Formula & Symmetry & Case & Functional & Remark & Result & observed \\
\hline
AgCoTe$_{4}$ & P2/m & at 1 GPa & HSE06 & - & average DOS within approximately ±0.2 eV of the Fermi level 0.280 states/eV per atom & - \\
NbTaVC$_{3}$ & P4mm & - & PBEsol & - & min. optical phonon freq. at Γ (imag. as negative) 92.03 1/cm & - \\
ordered In$_{0.8}$Al$_{0.2}$P & I-4 & - & PBEsol & doubtful & average high-frequency dielectric constant 10.48; lattice thermal conductivity at 300 K, averaged over x, y and z 31.97 W/mK; lattice thermal conductivity perpendicular to the c axis at 300 K 32.22 W/mK; phonon thermal conductivity along the c-axis at 300 K 31.47 W/mK; average lattice thermal conductivity of the isotopically pure crystal at 300 K 32.12 W/mK; long-wavelength index of refraction (isotropic average) 3.237 & - \\
Sb$_{2}$BiPTe$_{2}$Se$_{4}$ & Cm & - & r2SCAN+D3(BJ) & - & maximum zone-centre phonon frequency ω$_{max}$ of the modelled cell 347.1 1/cm & - \\
CaPN & P2$_{1}$/m & - & LDA & without LO-TO splitting & highest-frequency Γ mode without LO–TO splitting 952 1/cm & - \\
ScTe$_{2}$ & P-1 & - & LDA & - & volume 27.9 Å³/atom & - \\
GaIn$_{3}$P$_{3}$Sb & Pmm2 & - & LDA & - & ΔE$_{f}$ -0.18 eV per atom & - \\
2H-AlCuO$_{2}$ & P6$_{3}$/mmc & +0.8% biaxial strain in the (10-10) plane & MACE-MPA-0 (machine-learned potential) & - & volume 10.4 Å³/atom & unstrained AlCuO2 (P63/mmc): volume 9.99 Å³/atom (diffraction) \\